β-Mn-type Mo3Al2C, substitutional P on the C site (P_C), 1 in 4
functional: HSE06
DOS near EF (about ±0.4 eV): 0.507 states/eV per atom

InBiTe2(11-20) surface [R3m, #160], 6.6 Å film
functional: r2SCAN
E_vac − E_CBM: 4.00 eV

niobium trisulfide-I [P-1, #2], substitutional Mn on the Nb site (Mn_Nb) (site 2 of 2), 1 in 8
functional: HSE12
theoretical largest eigenvalue gap in the neighborhood of the Fermi level: 0.730 eV
theoretical E_LUMO − E_HOMO: 0.730 eV
total spin moment ms of the cell: 4 μ_B
max. atomic spin moment ms: 4.110 μ_B
lab value: undoped NbS3 (P-1): band gap = 1.0 eV (photoconduction edge)

Mg4Sn3(1 0 0) surface [Immm, #71], 6.5 Å film
functional: PBEsol
DOS near EF (about ±0.2 eV): 0.443 states/eV per atom

MnAuSe4 [P2/m, #10], substitutional Cd on the Mn site (Cd_Mn), 12.5% Cd
functional: MS0
DOS near EF (about ±0.4 eV): 0.226 states/eV per atom
DOS spin polarization near EF: -55.15 %
total spin moment ms of the cell: 14.99 μ_B
max. atomic spin moment ms: 2.734 μ_B

Sc4RhGa3 [P4/mmm]
functional: HSEsol
DOS near EF (about ±0.2 eV): 0.342 states/eV per atom

BaAuO2 [R-3m, #166]
functional: r2SCAN
lattice constant a: 4.222 Å
cell parameter along the c axis: 18.07 Å
mass density: 6.540 g cm⁻³
mean NN distance: 2.105 Å
minimum distance between any two atoms: 1.915 Å

Y3Zn2Si4 [C2/m, #12], neutral interstitial Y (Y_i), 27-atom cell
functional: r2SCAN
displacement d_max of the most displaced host atom: 0.735 Å

MoW3O6 [R3, #146]
functional: HSE06
DOS near EF (about ±0.4 eV): 0.080 states/eV per atom

CaHgBr2(11-20) surface [R-3m, #166], 10.4 Å film
functional: PBEsol
γ_surf: 0.23 J m-2

SnGe3Si [Cm]
functional: vdW-DF-cx
DOS near EF (about ±0.4 eV): 0.056 states/eV per atom

Mg4RhNi(1 1 0) surface [P4/mmm, #123], 8.8 Å film
functional: TM
remark: doubtful
DOS near EF (about ±0.2 eV): 0.499 states/eV per atom